* indium gallium oxide (InGaO3) (R-3, no. 148), (0001) slab, 9.5 Å thick layer: PBE ionization potential 6.28 eV
* Sb2Se3 (Pnma, no. 62), 2D form, 2 monolayers: r2SCAN+rVV10 ionization potential 5.15 eV [expt.: Sb2Se3 (orthorhombic, Pbnm setting, Pnma): ionisation energy 5.13 eV ((100) face, XPS valence band edge and secondary electron cut-off)]